Simulation summary

## HgZnO2 (space group P3m1)
HSE06 results
calculated minimum vertical band gap: 0.407 eV

## YScAl2O6 (space group P-3m1)
PBEsol results
calculated minimum vertical band gap: 4.159 eV

## Zr2SrBaO6 (space group Pmm2, orthorhombic), -3% uniaxial strain along [100], other dimensions held
HSE06@PBE results
calculated minimum vertical band gap: 5.540 eV

## AlGa5N6 (space group R3, rhombohedral)
HSEsol results
calculated minimum vertical band gap: 3.321 eV

## GaAlIn2N4 (space group P3m1, trigonal), +1.6% uniaxial strain along [11-20], other dimensions held
PBE0@PBE results
calculated minimum vertical band gap: 2.281 eV

## antifluorite dilithium oxide, +2% biaxial strain in the (111) plane, other dimensions held
PBE+D3(BJ) results
calculated minimum vertical band gap: 5.402 eV

## TiSiC2 (space group P63mc, hexagonal)
mBJ results
calculated minimum vertical band gap: 1.304 eV

## Si2GeO6 (space group C222, orthorhombic), +1.6% uniaxial strain along [100]
PBE+D3 results
calculated minimum vertical band gap: 4.384 eV

## Ge4ScBi3Te10 (space group Pm, monoclinic)
LDA results
calculated minimum vertical band gap: 0.408 eV

## Li5AgCl6 (space group P-3m1), -3% uniaxial strain along [1-100]
HSE06@PBE results
calculated minimum vertical band gap: 5.019 eV

## gallium monoarsenide, on the lattice of GaP
PBE0 results
calculated minimum vertical band gap: 2.914 eV
experimental value: unstrained GaAs (F-43m): band gap = 1.4 eV (300 K)

## Ruddlesden-Popper HfSr2O4, +2% uniaxial strain along [100]
HSE06@PBE results
calculated minimum vertical band gap: 5.472 eV

## tetragonal PbTiO3 (space group P4mm), +2.4% biaxial strain in the (100) plane
HSE06 results
calculated minimum vertical band gap: 3.713 eV

## hexagonal lanthanum sesquioxide, -1.5% biaxial strain in the (0001) plane
r2SCANh+D4 results
calculated minimum vertical band gap: 5.186 eV
experimental value: La2O3 (C-form, Ia-3): optical gap = 5.6 eV (film, onset of strong absorption, UV absorption edge)

## Hf2CaSrO6 (space group P4/mmm, tetragonal)
LDA results
calculated minimum vertical band gap: 3.793 eV

## Pb2WO5 (space group C2/m)
rVV10 results
calculated minimum vertical band gap: 3.050 eV
experimental value: Pb2WO5 (C2/c): band gap = 3.4 eV (powder, UV/Vis reflectance edge)

## Bi5AsSe3Te3 (space group P3m1)
r2SCANh results
remark: doubtful: the step to a band edge, which was taken from another method's bands, may not hold here
calculated minimum vertical band gap: 0.646 eV

## ordered Sn0.25Ge0.125Si0.625 (space group R3m, rhombohedral), +2% biaxial strain in the (100) plane
PBE0 results
calculated minimum vertical band gap: 0.843 eV

## ordered Sn0.2Si0.8C (space group P3m1, trigonal), -3.6% biaxial strain in the (0001) plane, other dimensions held
HSE06 results
calculated minimum vertical band gap: 2.955 eV

## hemimorphite (H2Zn2SiO5)
HSE06@PBE results
calculated minimum vertical band gap: 5.490 eV

## ordered LiCl0.8Br0.2 (space group Immm, orthorhombic)
PBE results
calculated minimum vertical band gap: 5.686 eV

## scandium orthoaluminate (space group R3, rhombohedral)
PBE results
calculated minimum vertical band gap: 4.478 eV

## thortveitite (scandium pyrosilicate) (space group C2/m, monoclinic)
rev-vdW-DF2 results
calculated minimum vertical band gap: 4.451 eV

## ordered WS1.5Se0.5 (space group P3m1, trigonal)
PBEsol0 results
calculated minimum vertical band gap: 2.528 eV